Compound  Symmetry  Theory  Volume [Å³/atom]  experimental value
Rb₂MnF₄  I4/mmm  r2SCANh  17.5  -
LaIrSi3  I4mm  DFT (r2SCAN)  18.1  volume = 18.04 Å³/atom (diffraction)
BaPtP  P2₁3  DFT (r2SCAN)  23.6  -
Ca₂Eu₂Sb₂O  I4/mmm  DFT (PBE)  27.6  -
CsAu₃S₂  Cmcm  r2SCAN+rVV10  28.4  CsAu3S2 (P-3m1): volume = 28.11 Å³/atom (diffraction)
LiAlS2  R-3m  DFT (r2SCAN)  15.9  -
NiAs-type ZrTe  P6₃/mmc  r2SCAN+D4  23.9  volume = 22.49 Å³/atom (diffraction)
Nd₂O₃  P-3m1  DFT (r2SCAN)  15.5  Nd2O3 (P321): volume = 15.35 Å³/atom (diffraction)
LaGdPd6  Fm-3m  DFT (r2SCAN)  17.9  -
La3TiAs5  P63/mcm  DFT (r2SCAN)  23.4  -
BeSe  R3m  HSEsol  16.8  -
Ti₂ClF₅  Amm2  r2SCAN+rVV10  16.6  -
NaLaCdF₆  P3  hybrid DFT (HSE06)  13.3  -
Y2PtSi3  P6/mmm  DFT (r2SCAN)  19.5  -
BaCrHO₂  Amm2  DFT (r2SCAN)  12.9  -
Li₂O₂  P4₂/mnm  DFT (r2SCAN)  9.6  Li2O2 (P63/mmc): volume = 8.47 Å³/atom (diffraction)